magnesium orthogermanate (Fd3̄m), -3% uniaxial strain along [001] by GW (G0W0 from HSE06) -> calculated bandgap energy 6.77 eV [expt.: Mg2GeO4 (spinel, Fd-3m): optical gap 5.1 eV (film, spectroscopic ellipsometry)]
C₅N₄ (R3c), at 2 GPa by r²SCAN-L -> calculated bandgap energy 5.73 eV
Ca2GeS3 (P-3m1), on the lattice of Ca2SnS3 by B3PW91 -> calculated bandgap energy 3.05 eV
MgZnO2 (P-4m2), -2% uniaxial strain along [001] by B3LYP -> calculated bandgap energy 4.13 eV [expt.: MgZnO2 (alloy, P63mc): band gap 4.5 eV (film)]
KAgB₂O₄ (Cm) by evGW0@r²SCAN -> calculated bandgap energy 6.10 eV
La3AlO (Pm-3m), +3.38% shear strain between [110] and [001] by LDA+SOC -> calculated bandgap energy 0.00 eV
manganese osmium silicide (Mn₂OsSi) (Pmmm), +2.4% biaxial strain in the (100) plane, other dimensions held by OFR2 (remark: doubtful) -> calculated bandgap energy 0.00 eV
sodium magnesium mercury fluoride (Na₂MgHgF₆) (R3), -0.5% uniaxial strain along [1-100] by revTPSS -> calculated bandgap energy 3.20 eV
AuGeAs (R3m) by OFR2 -> calculated bandgap energy 0.54 eV
LaFe₂ intermetallic (Fd3̄m) by r²SCAN -> calculated bandgap energy 0.00 eV
aluminum bismuth oxide (AlBiO₃) (C2/m), +2% biaxial strain in the (001) plane, other dimensions held by evGW0@r²SCAN -> calculated bandgap energy 4.37 eV
Nb2IrPt5 (I4/mmm), -1% uniaxial strain along [100] by r²SCAN -> calculated bandgap energy 0.00 eV
LiGeNO (Pmmn) by HSE -> calculated bandgap energy 3.49 eV
SbO₂F (Cc) by DD-RSH-CAM -> calculated bandgap energy 4.06 eV
lithium strontium antimonide (Li₄SrSb₂) (R3̄m) by DD-r²SCANH -> calculated bandgap energy 1.52 eV
YSc₃C₂S₂ (P3m1) by HISS (remark: doubtful) -> calculated bandgap energy 0.78 eV
Hf₂WPd intermetallic (P4/mmm), +3% uniaxial strain along [110] by rev-vdW-DF2 -> calculated bandgap energy 0.00 eV
PtAu4 (I4/m) by HSE -> calculated bandgap energy 0.00 eV
copper mercury aluminum selenide (CuHg₂AlSe₄) (I4̄2m) by MS0 (remark: doubtful: the gap is so narrow that the bands may be crossed or inverted) -> calculated bandgap energy 0.10 eV
cesium thallium fluoride (Cs₃TlF₄) (R3m) by MS2 -> calculated bandgap energy 4.15 eV
cesium silver aluminum chloride (Cs₂AgAlCl₆) (Fm3̄m) by WC -> calculated bandgap energy 2.11 eV
TiNb3C2N2 (I4/mmm) by r²SCAN-L -> calculated bandgap energy 0.00 eV
CsY2TlSe4 (P-6m2) by r²SCAN -> calculated bandgap energy 1.95 eV
Ca₄CuZn intermetallic (P4/mmm), on the lattice of Ca4AuZn by HSEsol -> calculated bandgap energy 0.00 eV
iron aluminum silicide (FeAl₂Si) (P6₃/mmc) by PBEsol+SOC -> calculated bandgap energy 0.00 eV
Na₂PdClBr₃ (Amm2) by M06 -> calculated bandgap energy 2.89 eV
TaAlRu₄ intermetallic (F4̄3m) by GGA-PBEsol -> calculated bandgap energy 0.00 eV
ordered AlP₀.₆Sb₀.₄ (R3m) by HISS -> calculated bandgap energy 1.21 eV
ZrCuAl intermetallic (P6₃/mmc) by HSE -> calculated bandgap energy 0.00 eV
MgCd₂Ge₃As₆ (C2) by HSE -> calculated bandgap energy 0.00 eV
AuBiOTe (Cmme), at 3 GPa by vdW-DF3-opt1 -> calculated bandgap energy 0.00 eV
Ta₂NbV₃Mn₆ intermetallic (Cmmm), +2% biaxial strain in the (010) plane by BLYP -> calculated bandgap energy 0.00 eV